Compound	Symmetry	System	experiment	Functional	Result
NbPt2Se4Te2	Cm	+1% uniaxial strain along [010]	-	r2SCAN+rVV10	lattice constant a 19.08 Å; lattice constant b 3.741 Å; lattice constant c 6.014 Å; density 8.163 g/cm³; mean distance to the nearest neighbour 2.549 Å; shortest distance from Se to its first shell of neighbours 2.444 Å
BeOsSi	I4mm	-	-	r²SCAN	lattice constant a 2.990 Å; lattice constant c 7.596 Å; density 11.11 g/cm³; mean distance to the nearest neighbour 2.455 Å
2H-silver aluminate	-	-	a = 2.896, c = 12.219 Å (diffraction)	HSE06	lattice constant a 2.888 Å; lattice constant c 12.22 Å; density 6.280 g/cm³; mean distance to the nearest neighbour 1.966 Å; shortest distance from Al to its first shell of neighbours 1.921 Å; longest distance from Al to its first shell of neighbours 1.921 Å
Co4RhNiAl6	Imm2	+1% uniaxial strain along [001]	-	PBEsol	lattice constant a 4.051 Å; lattice constant b 5.673 Å; lattice constant c 12.27 Å; density 6.587 g/cm³; mean distance to the nearest neighbour 2.456 Å; shortest distance from Rh to its first shell of neighbours 2.499 Å
cesium iodate	R3m, #160	(0001) in-plane biaxial strain of -0.8%	unstrained CsIO3 (R3m): a = 6.605 Å; unstrained CsIO3 (phase not stated): density = 4.934 g/cm³ (293 K)	r²SCAN	lattice constant a 6.568 Å; lattice constant c 8.131 Å; density 5.047 g/cm³; strain normal to the (0001) plane 0.531 %
Al3GaMn	Imma, #74	(001) in-plane biaxial strain of +0.75%	-	PBEsol	lattice constant a 4.921 Å; lattice constant b 9.711 Å; lattice constant c 6.422 Å; density 4.449 g/cm³; mean distance to the nearest neighbour 2.444 Å; shortest distance from Al to its first shell of neighbours 2.433 Å
AuW3	Pm-3n, #223	-0.8% uniaxial deformation along [111]	-	r²SCAN	lattice constant a 5.041 Å; density 19.40 g/cm³; mean distance to the nearest neighbour 2.595 Å; shortest distance from Au to its first shell of neighbours 2.818 Å; longest distance from Au to its first shell of neighbours 2.818 Å; mean transverse strain 0.369 %
K2PbCl4	C2/m	+1.6% biaxial strain in the (001) plane	-	HSE06	lattice constant a 14.74 Å; lattice constant b 4.253 Å; lattice constant c 8.803 Å; density 3.070 g/cm³; mean distance to the nearest neighbour 2.992 Å; shortest distance from Cl to its first shell of neighbours 2.836 Å